{"compound": "Rb3Fe2F7", "space_group": "#139", "method": "r2SCAN+U", "average volume per atom [Å^3/atom]": 16.2}
{"compound": "PtSeI", "space_group": "#2", "method": "rev-vdW-DF2", "average volume per atom [Å^3/atom]": 26.2}
{"compound": "LiVSiO5", "space_group": "#5", "method": "r2SCAN+U", "average volume per atom [Å^3/atom]": 11.8}
{"compound": "Ga4B9N9S4", "space_group": "P3m1", "method": "r2SCAN+rVV10", "average volume per atom [Å^3/atom]": 13.4}
{"compound": "BaIn2SnS6", "space_group": "#1", "method": "r2SCAN+rVV10", "average volume per atom [Å^3/atom]": 26.4}
{"compound": "Ta6Ni8Be15", "space_group": "#225", "method": "r2SCAN", "average volume per atom [Å^3/atom]": 10.3}
{"compound": "RbK2As7", "space_group": "#2", "method": "r2SCAN+rVV10", "average volume per atom [Å^3/atom]": 32.5}
{"compound": "SrTiTeO6", "space_group": "#149", "method": "r2SCANh", "average volume per atom [Å^3/atom]": 13.8}
{"compound": "UCuP2", "space_group": "I4/mmm", "method": "r2SCAN", "average volume per atom [Å^3/atom]": 17.1}
{"compound": "YAgSe2", "space_group": "#19", "method": "r2SCAN", "average volume per atom [Å^3/atom]": 24.9}
{"compound": "Mn2(SO4)3", "space_group": "#5", "method": "r2SCAN+U", "average volume per atom [Å^3/atom]": 12.1}
{"compound": "RaPtI6", "space_group": "#148", "method": "r2SCAN+rVV10", "average volume per atom [Å^3/atom]": 37.5}
{"compound": "Ta7V2O9", "space_group": "P4/mmm", "method": "PBE", "average volume per atom [Å^3/atom]": 12.2}
{"compound": "spinel Fe3S4", "method": "r2SCAN+rVV10", "average volume per atom [Å^3/atom]": 17.1, "measured": "volume = 17.20 Å³/atom (diffraction)"}
{"compound": "ZrCl2", "space_group": "#62", "method": "r2SCAN+D3", "average volume per atom [Å^3/atom]": 22.4, "measured": "ZrCl2 (R3m): volume = 21.33 Å³/atom (diffraction)"}
{"compound": "Sc2Al7", "space_group": "#12", "method": "PBE", "average volume per atom [Å^3/atom]": 18.1}
{"compound": "CdAu2Se2", "space_group": "#21", "method": "r2SCAN+rVV10", "average volume per atom [Å^3/atom]": 26.8}
{"compound": "LuTaO4", "space_group": "#88", "method": "r2SCAN", "average volume per atom [Å^3/atom]": 11.8, "measured": "LuTaO4 (P2/c): volume = 11.92 Å³/atom (diffraction)"}
{"compound": "HfCrB4", "space_group": "#65", "method": "r2SCAN", "average volume per atom [Å^3/atom]": 8.9}
{"compound": "Ir5Zn6", "space_group": "#166", "method": "r2SCAN", "average volume per atom [Å^3/atom]": 13.9}
{"compound": "Laves phase CsBi2", "space_group": "Fd-3m", "system": "no spin", "method": "r2SCAN", "average volume per atom [Å^3/atom]": 39.0}
{"compound": "ScHf2V3Al3", "space_group": "#166", "method": "r2SCAN", "average volume per atom [Å^3/atom]": 17.3}
{"compound": "BiBO3", "space_group": "#9", "method": "r2SCAN+rVV10", "average volume per atom [Å^3/atom]": 12.6, "measured": "BiBO3 (P21/c): volume = 13.07 Å³/atom (diffraction)"}
{"compound": "CuCrF6", "space_group": "P-31c", "method": "r2SCAN+U", "average volume per atom [Å^3/atom]": 10.6}